Calculated properties

Li₄CaMgSi₂ (R3m), ε_biax = -2% in the (0001) plane by PET-OMat-S (machine-learned potential) => energy relative to the unstrained structure 3.542 meV atom⁻¹, average in-plane stress (tensile positive) -1.568 GPa
CrBiMoSb₃ (Pm) by DFT-PBEsol => shortest Mo–neighbor distance in the first coordination shell 2.708 Å, maximum first-shell bond length around molybdenum 2.815 Å
CoNiSn (P3m1) by DFT (LDA) => magnetic moment per atom 0.00 μB per atom
Sn₂Si₃Ge₅ (C2) by DFT-PBEsol => shortest Sn–neighbor distance in the first coordination shell 2.618 Å, maximum first-shell bond length around tin 2.635 Å
PtCoCu₂ (R3m) by optB88-vdW => calculated VBM–CBM gap 0.00 eV
Hf₂ZrCN₂ (C2/m), ordered, space group C2/m by PET-OMAD-S (machine-learned potential) => ΔEf -1.70 eV atom⁻¹
Ti₃SnSe₈, atomically thin sheet, biaxially strained in plane by -1% by DFT-PBE => WF 5.29 eV
Ti2TaNbO8 (Pm), +0.8% biaxial strain in the (100) plane by PET-OMat-S (machine-learned potential) => cell volume per atom 11.6 Å³ per atom
MgYAuPb (F4̄3m), ε_biax = +1% in the (001) plane by SevenNet-0 (machine-learned potential) => lowest optical-branch frequency at the BZ center (negative for an imaginary mode) 47.58 1/cm
orthorhombic chromium(III) vanadate, -1% [001] uniaxial strain by DFT-HSE06 => maximum local spin moment 2.854 Bohr magnetons [experiment: unstrained CrVO4 (CrVO4 type, Cmcm): ordered moment = 2.1 μB (for Cr, neutron diffraction)]
Cu3Au-type MnNi₃ by DFT (LDA) => cell volume per atom 10.3 Å³ per atom [experiment: volume = 11.60 Å³/atom (diffraction)]
Ge₂C (I4̄m2) by rVV10 => cell volume per atom 16.2 Å³ per atom
PdCo₂NiO₄ (P2/m), ε_biax = -0.75% in the (100) plane by DFT-PBE => maximum first-shell bond length around oxygen 1.964 Å, strain along the (100) plane normal 0.713 %
Cu₄Mn₄PAs₃ (Amm2), ε_biax = +2% in the (001) plane by AM05 (remark: not the ground state) => calculated VBM–CBM gap 0.00 eV
Ru2Co2Cu3Al7 (P4mm), at 12 GPa by PET-OMat-S (machine-learned potential) => cell volume per atom 12.1 Å³ per atom
Pb2SnTiO6 (P4/mmm), at 6 GPa by DFT-PBEsol => mh* (harmonic average over directions) 0.447 m₀
WSeTe (P6₃mc), +1% [112̄0] uniaxial strain by PBE+D3(BJ) (remark: without LO-TO splitting) => highest-frequency Γ mode without LO–TO splitting 279 1/cm
SnZnS2 (P-6m2) by DFT (LDA) (remark: without LO-TO splitting) => highest-frequency Γ mode without LO–TO splitting 402 1/cm
WMoS₄ (P6̄m2), ε_biax = +1.5% in the (0001) plane by r2SCAN+rVV10 => mh* (harmonic average over directions) 0.650 m₀, energy relative to the unstrained structure 7.392 meV atom⁻¹, average in-plane stress (tensile positive) 4.269 GPa
Cr₃As₂Sb (Pm) by DFT-PBE => length of lattice vector a 8.677 Å, b 3.697 Å, c-axis length 13.26 Å, cell angle beta (conventional cell) 102.3 deg
magnesium metastannate (R3m) by rigid-ion Morse (force field) => cell volume per atom 13.2 Å³ per atom
SnGe₉ (Cm) by GFN1-xTB (tight binding) => cell volume per atom 25.0 Å³ per atom
BiGa (Fm3̄m) by vdW-DF-C09 => cell volume per atom 26.4 Å³ per atom
In₂NAs (P4̄m2) by PET-OMAD-S (machine-learned potential) => cell volume per atom 21.2 Å³ per atom